Computed values

compound, symmetry, case, method, result, experiment
beta-MoSi2, #180, -, r2SCAN, formation enthalpy -0.44 eV/atom, "MoSi2 (I4/mmm): formation enthalpy = -132 kJ/mol, or -0.455 eV/atom (298 K, Knudsen effusion)"
rhenium osmium boride (Re4Os3B3), #186, -, r2SCAN, mass density 18.97 g cm⁻³; crystal binding energy relative to isolated atoms 7.41 eV/atom; DOS(EF) 0.58 per eV per atom, -
manganese aluminum oxide (MnAlO3), #2, -, r2SCAN+U, average volume per atom 9.4 A^3/atom, -
Cs-Hg-Pb compound Cs2HgPb, #63, -, r2SCAN+rVV10, mass density 6.12 g cm⁻³; E_hull (compound itself excluded from the hull) -4 meV/atom; crystal binding energy relative to isolated atoms 1.68 eV/atom, -
Zr2I3Br3, #189, treated as non-magnetic, HSEsol, theoretical min. direct gap 1.17 eV; mass density 4.43 g cm⁻³, -
Sc-Mg-Ir-Ga compound ScMg2Ir2Ga3, #187, -, PBE, net spin moment 0.00 μ_B/atom, -
La3ThO5N, Pm, -, r2SCAN, net spin moment 0.00 μ_B/atom, -
sodium actinium tantalum oxide (Na3Ac2Ta3O12), #148, -, HSE06, formation enthalpy -2.92 eV/atom, -
cesium sodium copper sulfide (CsNaCuS3), #5, -, r2SCAN, mass density 2.91 g cm⁻³; crystal binding energy relative to isolated atoms 3.18 eV/atom, -
calcium silver iron oxide (Ca2AgFeO6), #14, -, r2SCAN+U, average volume per atom 11.5 A^3/atom, -
Ti-Cu-Sn compound TiCuSn, #186, -, PBE, formation enthalpy -0.22 eV/atom, -
Ta2SeI6, #2, -, r2SCAN+rVV10, mass density 6.17 g cm⁻³; E_hull (compound itself excluded from the hull) 29 meV/atom; crystal binding energy relative to isolated atoms 3.70 eV/atom, -